PbSb2Te4 in R-3m, #166 (ε_biax = +1.5% in the (0001) plane) was studied in rev-vdW-DF2, where its atomic volume equals 33.7 Å³ per atom.

Ta3ZrSi4 in Pmm2, #25 was studied in PET-OMat-S (machine-learned potential), where its atomic volume equals 16.7 Å³ per atom.

Within DFT-PBE, a free-standing 2D crystal of GeS (+0.5% equibiaxial in-plane strain) is found to have an electron affinity (EA) of 3.33 eV.

Nb3Hf2 in Fmmm, #69 (+1.5% biaxial (100) strain at constant perpendicular cell length) was studied in PET-OMat-S (machine-learned potential), where its strain energy per atom equals 7.233 meV atom⁻¹ and its mean in-plane stress σ∥ (positive = tensile) equals 3.749 GPa.

In experiments on unstrained HfSrO3 (perovskite), the density is 7.74 g/cm³ (from unit-cell volume). HfSrO3 in Imma, #74 (+1% uniaxial strain parallel to [100]) was studied in DFT-PBEsol, where its lattice constant a equals 5.813 Å, its b equals 8.078 Å, its c-axis lattice parameter equals 5.757 Å, its ρ equals 7.717 g cm⁻³, its nearest-neighbor distance averaged over all atoms equals 2.155 Å and its d_min(Sr–first shell) equals 2.494 Å.

Within HSE06@PBE, AlCl3 in C2/m, #12 (under 1 GPa) is found to have a calculated direct band gap of 6.586 eV.

HfSi5N8 in Pm, #6 was studied in GLLB-SC, where its reciprocal of the direction-averaged inverse hole effective mass equals 1.373 mₑ.

RuNbB in P-62m, #189 (+3% uniaxial strain parallel to [11-20]) was studied in RPBE, where its electronic DOS in a window of about ±0.2 eV centered on the Fermi energy equals 0.667 states/eV per atom.

Within optB88-vdW, SrPbHf2O6 in P4/mmm (on the lattice of SrPbTi2O6) (remark: doubtful) is found to have a reciprocal of the direction-averaged inverse hole effective mass of 1.553 mₑ.

When NiAl (Pm-3m) is measured, the bulk modulus is 166 GPa. B2 NiAl in Pm-3m, #221 was studied in DFT-PBEsol, where its bulk modulus B0 equals 174 GPa.

Within mBJ, GeSiO4 in Cmmm, #65 is found to have a reciprocal of the direction-averaged inverse hole effective mass of 1.454 mₑ.

Experimentally, CoPdO2 (R-3m) has a = 2.83, c = 17.73 Å (3R delafossite, 300 K). Within DFT-PBEsol, delafossite CoPdO2 is found to have a ρ of 8.132 g cm⁻³, a nearest-neighbor distance averaged over all atoms of 1.909 Å, a lattice constant a of 2.814 Å, a c-axis lattice parameter of 17.63 Å and an average nearest-neighbor distance at the 2-coordinate Pd site of 1.983 Å.

Pb4SSe3 in I4/mmm was studied in DFT-PBEsol, where its energy per atom referenced to the P4/mmm atomic arrangement equals 0.237 meV atom⁻¹.

Within DFT-PBE, ZrSi5N8 in Pm, #6 (-2.4% biaxial (100) strain at constant perpendicular cell length) is found to have a nearest-neighbor distance averaged over all atoms of 1.737 Å, a d_min(N–first shell) of 1.672 Å and a longest N–X distance (X = first-shell neighbor) of 1.811 Å.

Zn4SSeTe2 in P-42m, #111 was studied in Stillinger-Weber (force field), where its lowest optical phonon frequency at Γ (imaginary shown as negative) equals 93.27 cm^-1.

Cu6Na3K3As4 in Cm, #8 was studied in PBE+D3 (remark: doubtful), where its me* equals 0.31 mₑ.